Calculations on Au₈Ag₃ (100) (space group C2/m) (4.4 Å thick) with PET-OMat-S (machine-learned potential) yield a surface energy γ of 0.90 J/m2. In experiments on undoped SrRu2O6 (P-31m), the band gap is 0.4 eV (single crystal, 10 K, Ru L3 RIXS). With hybrid DFT (HSE06), we obtain for a C-on-O substitution (C_O) in SrRu₂O₆ (space group P3̄1m) (dopant: C, 5.56%) (remark: doubtful: a hybrid seldom loses a moment, so this one has probably kept a false state from its start) a calculated largest Eg near the Fermi energy of 0.708 eV, a calculated energy of the lowest unoccupied state relative to the highest occupied state of 0.708 eV, a M_tot per cell of 0.000 Bohr magnetons and a max. atomic spin moment ms of 2.051 Bohr magnetons. With hybrid DFT (HSE06), we obtain for Sc₅IrIn₄ (110) (space group P4/mmm) (8.9 Å thick) (remark: doubtful: the cells may be in different spin or electronic states, so their differences needn't come from the stated change) a spin polarisation near the Fermi level of -7.36 %. Calculations on Fe₃Co₂Ni₇ (space group C2) with SevenNet-0 (machine-learned potential) yield a minimum optical phonon frequency ω_min at the Γ point (imaginary modes negative) of 99.96 cm⁻¹. With HSE06+D3, we obtain for InSiS₃ (space group P3̄1m) a cell volume per atom of 22.3 Å³ per atom. With DFT-LDA, we obtain for L21 FeCo₂Ge an electronic DOS in a window of about ±0.4 eV centered on the Fermi energy of 1.201 states/eV per atom, a spin polarisation near the Fermi level of -66.17 % and a max. atomic spin moment ms of 2.733 Bohr magnetons. Calculations on Zr₄Ta₂C₅ (space group C2/m) with DFT (PBEsol) yield a minimum optical phonon frequency ω_min at the Γ point (imaginary modes negative) of 154.4 cm⁻¹. With MS-PBEl, we obtain for the (101) surface of Ca2Pd3 (space group P4/mbm) (10.7 Å film) (remark: doubtful: it includes the strain energy of another functional's geometry) a surface energy γ of 0.89 J/m2. With SOGGA, we obtain for orthorhombic Cu₂CdGeSe₄ (remark: doubtful: it includes the strain energy of another functional's geometry) an enthalpy of formation of -0.27 eV atom⁻¹. With DFT (PBEsol), we obtain for a (100)-cut slab of BaAgCuSb₂ (slab thickness of about 7 Å, surface indexed in the ordered cell) an electronic DOS in a window of about ±0.2 eV centered on the Fermi energy of 0.443 states/eV per atom. With hybrid DFT (HSE06), we obtain for a neutral Sr vacancy (V_Sr) (14-fold site) in Sr₅InGa₅ (space group P6̄m2) (33 atoms/cell) an electronic DOS in a window of about ±0.4 eV centered on the Fermi energy of 0.508 states/eV per atom. With r2SCAN+D4, we obtain for In₆P₃AsSb₂ (space group Pm) a calculated energy of the lowest unoccupied state relative to the highest occupied state of 0.043 eV. Calculations on Sb₇As (space group Fmm2) with HSE06+D3(BJ) (remark: doubtful: it includes the strain energy of another functional's geometry) yield an enthalpy of formation of 0.04 eV atom⁻¹. With DFT (PBEsol), we obtain for a Zn-on-Pd substitution (Zn_Pd) (site 2 of 5) in PtPd₁₂Sn₃ (space group P4/mmm) (substitution level 1/24) a calculated energy of the lowest unoccupied state relative to the highest occupied state of 0.000 eV. With optB88-vdW, we obtain for a Nb-on-Ti substitution (Nb_Ti) (next to 9 Pd and 5 Ti) in Ti₃Pd₅ (space group P4/mmm) (substitution level 1/12) an electronic DOS in a window of about ±0.4 eV centered on the Fermi energy of 0.803 states/eV per atom. Calculations on SrCuCo₂F₈ (010) (space group Cmmm) (3.6 Å thick) with DFT (PBEsol) yield a max. atomic spin moment ms of 2.777 Bohr magnetons. Calculations on Mg₂AuIn (space group P4/mmm) with BLYP yield an electronic DOS in a window of about ±0.4 eV centered on the Fermi energy of 0.352 states/eV per atom. With DFT (PBEsol), we obtain for Pt₄Au₅ (space group I4/mmm) an electronic DOS in a window of about ±0.4 eV centered on the Fermi energy of 0.795 states/eV per atom. With DFT (PBEsol), we obtain for Sn₂GeSiO₈ (100) (space group Imm2) (9.7 Å thick) a calculated electronic band gap of 1.25 eV. Calculations on a Zn-on-Ga substitution (Zn_Ga) in Ni₂AuGa (space group P4/mmm) (substitution level 1/8) with BEEF-vdW (remark: doubtful: it includes the strain energy of another functional's geometry) yield a substitutional energy of 0.39 eV. Calculations on a neutral Ni vacancy (V_Ni) (site 3 of 3) in Ni₇Sn (space group P6̄m2) (Ni-rich case, periodic cell with 24 atoms) with hybrid DFT (HSE06) (remark: doubtful: it includes the strain energy of another functional's geometry) yield a defect formation energy of 0.65 eV. Calculations on a neutral O interstitial in CrFe4Ir (space group F-43m) (24-atom cell) with DFT (r2SCAN) (remark: doubtful: the cells may differ in a second way, such as a distortion that only some of them made, so their differences needn't come from the stated change) yield an electronic DOS in a window of about ±0.4 eV centered on the Fermi energy of 0.870 states/eV per atom, a spin polarisation near the Fermi level of -43.07 %, a M_tot per cell of 29.29 Bohr magnetons and a max. atomic spin moment ms of 2.839 Bohr magnetons. With DFT (PBEsol), we obtain for TiNbCN (space group C2/m) (remark: without LO-TO splitting) a highest Γ-point phonon frequency of 680 cm⁻¹. With DFT (PBEsol), we obtain for CrAsSe (space group Pca2₁) a max. atomic spin moment ms of 2.857 Bohr magnetons.